DFT results

GGA-PBEsol run on ScAl2BN4 (Pm) finished: volume = 10.1 Å³ per atom
GGA-PBEsol run on Sc2TiBiO6 (R3), +2.4% (11-20) biaxial strain finished: lattice constant c = 14.67 Å, density = 5.834 g/cm³, mean distance to the nearest neighbour = 2.039 Å, shortest distance from Bi to its first shell of neighbours = 2.274 Å, longest distance from Bi to its first shell of neighbours = 2.333 Å, strain normal to the (11-20) plane = -2.341 %
HSE06 run on HfZr2O6 (P-3m1) finished: calculated band gap = 5.07 eV
MS2 run on InFeCrO4 (R3m) finished: net magnetic moment = 1.07 μB per atom
LAK run on HfPtTe4 (P2/m) (remark: doubtful: it includes the strain energy of another functional's geometry) finished: formation energy = -0.52 eV per atom
PBE+SOC run on YLuAl2O6 (I-42m), at 5 GPa finished: volume = 10.0 Å³ per atom
MACE-MPA-0 (machine-learned potential) run on TaTiN2 (P-6m2) finished: energy relative to the Imm2 order with 62% unlike pairs = 16.09 meV/atom
GGA-PBEsol run on Ag2HgSiTe4 (I-42m) finished: bulk modulus = 48 GPa
r²SCAN run on MoTe2 (P21/m), [010] axis strained uniaxially by +1% finished: calculated band gap = 0.00 eV [measured: MoTe2 (P21/m): band gap = 0.01 eV (film, 1 layer, Arrhenius fit of resistance near charge neutrality)]
PET-OMat-S (machine-learned potential) run on ordered Mg0.25Cd0.5Zn0.25S (Cm) finished: lowest optical phonon at the zone centre (negative if imaginary) = 50.39 cm⁻¹
vdW-DF run on ordered Ta0.25Nb0.75Co2 (P3m1), without spin polarization (remark: doubtful: it includes the strain energy of another functional's geometry) finished: energy relative to the ferromagnetic start = 2.98 meV per Co atom
GGA-PBE run on TiNiGeSi (Pm), -0.8% (001) biaxial strain finished: volume = 14.4 Å³ per atom
SevenNet-l3i5 (machine-learned potential) run on CuFeV2O7 (C2), under biaxial strain of +2.4% in the (010) plane, other dimensions fixed finished: energy relative to the unstrained cell = 9.910 meV/atom, mean in-plane stress, positive in tension = 5.088 GPa
HSE06@PBE run on Cd2ZnSSe2 (Cm), -2% (100) biaxial strain (remark: doubtful: the k-mesh, or the interpolation on it, may be too coarse) finished: calculated smallest direct gap = 1.614 eV
PBE+rVV10L run on SnGeTe2 (Pmc21) (remark: doubtful: it includes the strain energy of another functional's geometry) finished: formation energy = -0.16 eV per atom
GGA-PBEsol run on Ru5Si3 (Pbam), -0.8% biaxial strain in the (001) plane finished: longest distance from Si to its first shell of neighbours = 3.046 Å, strain normal to the (001) plane = 0.730 %
GGA-PBEsol run on MnTe (R-3m) finished: calculated band gap = 0.00 eV [measured: MnTe (NiAs type, P63/mmc): band gap = 1.3 eV]
GGA-PBEsol run on In7Sb5As2 (R3m) finished: volume = 32.8 Å³ per atom
GGA-PBE run on ordered Na0.75Li0.25S (P-6m2) finished: calculated smallest direct gap = 1.087 eV
r2SCAN+D3(BJ)+SOC run on TiMoN2 (P-6m2), on the lattice of ZrMoN2 finished: density of states within about 0.2 eV of the Fermi level = 0.537 states/eV per atom, mean Fermi velocity = 2.005 10⁵ m/s
GGA-PBE run on Pb2P2O7 (P21/c), +3% (001) biaxial strain finished: calculated smallest direct gap = 3.924 eV
r²SCAN run on ordered In0.5Ga0.5S0.5Te0.5 (Pm), +0.8% (001) biaxial strain (remark: doubtful: the k-points may have missed a band edge, or a crossing of bands) finished: mean electron effective mass = 0.40 electron masses
SCAN run on CdPbSeTe (P3m1) finished: calculated band gap = 0.89 eV
SevenNet-0 (machine-learned potential) run on Pb2SnNbO6 (P4/mmm) (remark: without LO-TO splitting) finished: highest zone-center phonon frequency = 624 cm⁻¹
GGA-PBE run on ordered Ge0.5Si0.5O2 (Cmmm) finished: volume = 8.9 Å³ per atom
vdW-DF2 run on ordered W0.5Mo0.5O3 (Amm2), at 4.5 GPa finished: mean electron effective mass = 0.43 electron masses
GGA-PBE run on In2GaAl4P7 (Imm2) finished: lattice constant a = 3.977 Å, lattice constant b = 27.86 Å, lattice constant c = 5.635 Å, density = 3.320 g/cm³, mean distance to the nearest neighbour = 2.407 Å, shortest distance from In to its first shell of neighbours = 2.536 Å
SevenNet-0 (machine-learned potential) run on V4C2AsCl (P-6m2) finished: volume = 12.6 Å³ per atom
GGA-PBEsol run on NbW2Mo2 (Fmmm), +2% biaxial strain in the (100) plane, other dimensions held finished: mean distance to the nearest neighbour = 2.746 Å, shortest distance from Nb to its first shell of neighbours = 2.776 Å, longest distance from Nb to its first shell of neighbours = 3.287 Å
r²SCAN run on LaGa2 (P6/mmm), -0.5% biaxial strain in the (0001) plane finished: density of states within about 0.2 eV of the Fermi level = 0.461 states/eV per atom, mean Fermi velocity = 5.231 10⁵ m/s, energy relative to the unstrained cell = 0.695 meV/atom, mean in-plane stress, positive in tension = -0.949 GPa
PBE+D3(BJ) run on Te-I finished: lowest optical phonon at the zone centre (negative if imaginary) = 81.00 cm⁻¹
PBE+U run on SrErFe4O7 (C2) finished: formation energy = -2.23 eV per atom